Computed values

TaNb2Ru9 (P-3m1) by PBE (remark: doubtful: it includes the strain energy of another functional's geometry) -> formation enthalpy -0.13 eV atom⁻¹
VSnS4 (P2/m), 2D sheet, 2 layers by LDA -> magnetization M 0.10 μ_B/atom
ZrPtSi (F-43m), (110) slab, 10.7 Å film by LDA -> IP 3.75 eV
GaAl5N6 (Cm), C substituting for N (site 2 of 6), 1 in 18 by SevenNet-l3i5 (machine-learned potential) -> substitution energy E_sub 4.37 eV
WSSe (P-3m1) by LDA (VWN) -> theoretical minimum vertical band gap 1.694 eV [measured: WSSe (alloy, P63/mmc): optical gap = 1.77 eV (1 layer, micro-photoluminescence peak)]
Sc2InGaN4 (R-3m), silicon substitutional on gallium (SiGa), 1 in 4 by PBEsol -> cell parameter a 3.153 angstrom, lattice parameter c 30.41 angstrom, average of the 6 shortest interatomic distances from the doping site 2.032 angstrom, relative change in volume per atom -1.335 %
fluorite-type strontium fluoride, (111) slab, 16.9 Å film by PBE -> ⟨dNN⟩ 2.526 angstrom, z_max − z_min of the slab's atomic positions 15.18 angstrom, minimum atomic pair distance r_min 2.516 angstrom
wurtzite zinc sulfide, (10-10) slab, 13.1 Å film by LDA (remark: doubtful: it includes the strain energy of another functional's geometry) -> specific surface energy 0.57 J m⁻²
Mg2SnSiN4 (C2), bismuth substitutional on tin (BiSn), 1 in 4 by PBE -> M_tot per cell 0.943 μ_B, maximum local spin moment 0.188 μ_B
SnGe3 (P3m1), neutral Sn vacancy (site 2 of 2), 32-atom cell, Sn-rich by PET-MAD-S 1.6 (machine-learned potential) -> E_form 0.28 eV
TiWSe4 (P-6m2) by PBE+D3(BJ) (remark: doubtful: the average over energy may be far from the value at the Fermi level itself, and can even change the other way) -> density of states within about 0.4 eV of the Fermi energy 0.318 states/eV per atom
HfSi2C3 (Cmc21), (110) slab, 5.0 Å film by PBEsol -> IP 3.77 eV
SnBeS2 (Cm), sheet, 1 layer by PET-OMAD-S+D3(BJ) (machine-learned potential) -> cleavage energy 0.60 J m⁻²
Au2Bi (Fd-3m), neutral Au-on-Bi antisite, 24-atom cell by PBE -> density of states within about 0.4 eV of the Fermi energy 0.308 states/eV per atom
fluorite-type lutetium dihydride, (110) slab, 5.3 Å film by PBE -> density of states within about 0.2 eV of the Fermi energy 0.308 states/eV per atom
CoFe (R-3m), copper substitutional on iron (CuFe), 1 in 16 by PBEsol -> density of states within about 0.4 eV of the Fermi energy 1.144 states/eV per atom, spin polarisation in the vicinity of the Fermi level -40.24 %, M_tot per cell 63.09 μ_B, maximum local spin moment 2.454 μ_B
BiSb3Se3Te3 (Cm), Ti substituting for Sb (site 1 of 3), 1 in 9 by PET-OMat-S+D3(BJ) (machine-learned potential) -> substitution energy E_sub -1.39 eV
CsTlClI (P4mm) by PBE -> cell parameter a 4.972 angstrom, lattice parameter c 7.807 angstrom, D_calc 4.299 g cm⁻³, ⟨dNN⟩ 3.270 angstrom, minimum atomic pair distance r_min 2.995 angstrom
NbW2MoS8 (P-6m2) by r²SCAN+rVV10 -> cell parameter a 3.212 angstrom, lattice parameter c 24.76 angstrom
Hf2ZrTiN4 (C2/m), (010) slab, 7.9 Å film by PET-OMat-S (machine-learned potential) -> specific surface energy 2.31 J m⁻²
Ga3AlP2As2 (P1) by PBE -> theoretical widest gap in the density of states around EF 1.026 eV, theoretical energy gap between occupied and unoccupied states 1.026 eV
Si2CGe (P3m1) by LDA -> density of states within about 0.4 eV of the Fermi energy 0.213 states/eV per atom
Ga3Te2S, 2D sheet by HSE06@PBE -> IP 5.91 eV
hexagonal-diamond germanium by LDA -> average volume per atom 21.8 Å^3/atom [measured: Ge (Fd-3m): volume = 22.64 Å³/atom (298 K, diffraction)]
barium hexafluorogermanate (R-3m) by HSE06@PBE -> theoretical minimum vertical band gap 7.894 eV
antiperovskite Na3OCl, neutral chlorine vacancy (VCl), 40-atom cell, from the pure elements by MACE-MPA-0 (machine-learned potential) -> E_form 4.28 eV
WMoS2Se2 (P-6m2), arsenic substitutional on sulfur (AsS), 1 in 8 by PBE+D3(BJ) -> cell parameter a 3.229 angstrom, lattice parameter c 12.30 angstrom, average of the 3 shortest interatomic distances from the doping site 2.544 angstrom, relative change in volume per atom -0.180 %
WMo3Se2Te6 (Pm), bismuth substitutional on tellurium (BiTe) (site 5 of 6), 8.33% Bi by r²SCAN+rVV10 -> cell parameter a 6.028 angstrom, lattice constant b 3.479 angstrom, lattice parameter c 14.02 angstrom, average of the 3 shortest interatomic distances from the doping site 2.870 angstrom, relative change in volume per atom -0.241 %
Ga2AlAs2Sb (P3m1), zinc substitutional on gallium (ZnGa) (next to 1 As and 3 Sb), 25% Zn by LDA -> theoretical energy gap between occupied and unoccupied states 0.000 eV
antifluorite Li2S (Fm-3m), (110) surface, 8.1 Å film by PBEsol -> IP 5.35 eV
CoPt (Pmma), (001) surface, 18.2 Å film by MACE-MPA-0 (machine-learned potential) -> specific surface energy 1.77 J m⁻²
thallium(I) oxide (R-3m) by r²SCAN+D3(BJ) -> cell parameter a 3.521 angstrom, lattice parameter c 38.37 angstrom, D_calc 10.27 g cm⁻³, ⟨dNN⟩ 2.532 angstrom, avg. interlayer spacing 6.396 angstrom [measured: a = 3.516, c = 37.67 Å (trigonal), density = 10.36 g/cm³ (rhombohedral)]